| Crystal | Space group | System | measured | Method | Remark | Result |
|---|---|---|---|---|---|---|
| Sr2In3 | Fdd2 | (100) surface, 8.5 Å film | - | r²SCAN | - | calculated bandgap energy 0.00 eV |
| beta-MoB | Cmcm | - | MoB (phase not stated): formation enthalpy = -21 kcal/mol (298 K) | HSE | doubtful: it includes the strain energy of another functional's geometry | enthalpy of formation -0.53 eV per atom |
| Lu$_{2}$O$_{3}$ | R$\bar{3}$c | - | Lu2O3 (Ia-3): band gap = 5.5 eV | r²SCAN+SOC | - | calculated minimum direct band gap 4.368 eV |
| Nb3WCN3 | P3m1 | O substituting for N (site 1 of 3), 1 in 12 | - | GGA-PBEsol | - | substitution energy E$_{sub}$ -1.34 eV |
| Hf$_{2}$ZrS$_{4}$Te$_{2}$ | C2/m | two-dimensional structure, number of layers: 1 | - | HSE12s+SOC | - | calculated minimum direct band gap 0.677 eV |
| MnCoNiSe$_{3}$ | - | two-dimensional structure | - | GGA-PBEsol | doubtful | work function φ 4.70 eV |
| CaLa$_{4}$Te$_{5}$ | I4/m | - | - | r²SCAN | - | density of states N(E) averaged over approximately E$_{F}$ ± 0.4 eV 0.597 states/eV per atom |
| Pt$_{3}$AgCu$_{8}$(001) slab | C2/m | 19.2 Å slab | - | HSE | doubtful: it includes the strain energy of another functional's geometry | specific surface energy 1.41 J/m^2 |
| scheelite-type SrMoO4 | I41/a | - | bulk modulus = 73 GPa (from elastic constants compiled in Landolt-Börnstein) | r²SCAN | - | K$_{0}$ 73 GPa |
| Ba$_{2}$GaBi$_{5}$ | I4mm | $\mathrm{Sb_{Bi}}$ (12-fold site), 1 in every 20 substituted | - | GGA-PBEsol | doubtful | substitution energy E$_{sub}$ -0.12 eV |
| LaSbP$_{2}$ | Cm | - | - | GGA-PBEsol | doubtful | calculated E$_{LUMO}$ − E$_{HOMO}$ 0.000 eV |
| BaMgAsH(11$\bar{2}$0) slab | P3m1 | 4.5 Å slab | - | GGA-PBEsol | - | specific surface energy 0.77 J/m^2 |
| Ta$_{2}$WN$_{3}$(11$\bar{2}$0) slab | P$\bar{6}$m2 | 8.7 Å slab | - | GGA-PBEsol | - | density of states N(E) averaged over approximately E$_{F}$ ± 0.2 eV 0.376 states/eV per atom |
| CsCl-type TiRu | - | $\mathrm{Mn_{Ti}}$, x_Mn = 12.5% | - | GGA-PBEsol | - | density of states N(E) averaged over approximately E$_{F}$ ± 0.4 eV 0.470 states/eV per atom; degree of spin polarisation around E$_{F}$ 41.02 %; total magnetic moment per cell 3.557 μ_B; highest spin magnetic moment among all atomic sites 3.238 μ_B |
| Ta15BiGa8C8 | P3m1 | - | - | AM05 | - | density of states N(E) averaged over approximately E$_{F}$ ± 0.4 eV 0.359 states/eV per atom |
| Ni2GaGe2 | Pmmn | - | - | GGA-PBEsol | - | V/N 13.9 Å^3/atom |